{"formula": "TiWO5", "sg": "Cc", "case": "+2.4% biaxial strain in the (100) plane", "xc": "hybrid DFT (HSE06)", "computed minimum direct energy gap [eV]": 3.566}
{"formula": "YAlBN₃", "sg": "P3m1, #156", "xc": "HSE06@PBE", "computed minimum direct energy gap [eV]": 3.031}
{"formula": "Ga₂AlN₃", "sg": "Imm2, #44", "xc": "DFT (PBEsol)", "computed minimum direct energy gap [eV]": 2.438, "expt.": "Ga2AlN3 (alloy, P63mc): band gap 4.09 eV (film, photoluminescence peak)"}
{"formula": "anatase-type ZrO2", "sg": "I41/amd", "xc": "DFT (PBEsol)", "computed minimum direct energy gap [eV]": 4.118, "expt.": "ZrO2 (monoclinic, P21/c): smallest direct gap 5.3 eV (electron energy loss spectroscopy)"}
{"formula": "ZrRuN₂", "sg": "R3̄m, #166", "xc": "DFT (LDA)", "computed minimum direct energy gap [eV]": 0.600}
{"formula": "PbMg₄Se₅", "sg": "Imm2, #44", "case": "on the lattice of PbCd4Se5", "xc": "HSE06@PBE", "computed minimum direct energy gap [eV]": 2.450}
{"formula": "Al₄SbPAs₂", "sg": "Pm, #6", "case": "+1.5% uniaxial strain along [001]", "xc": "DFT (r2SCAN)", "computed minimum direct energy gap [eV]": 1.005}
{"formula": "zinc(II) oxide", "sg": "P6₄22, #181", "xc": "DFT (r2SCAN)", "computed minimum direct energy gap [eV]": 1.186, "expt.": "ZnO (P63mc): band gap 3.37 eV (powder, 10 K, photoluminescence)"}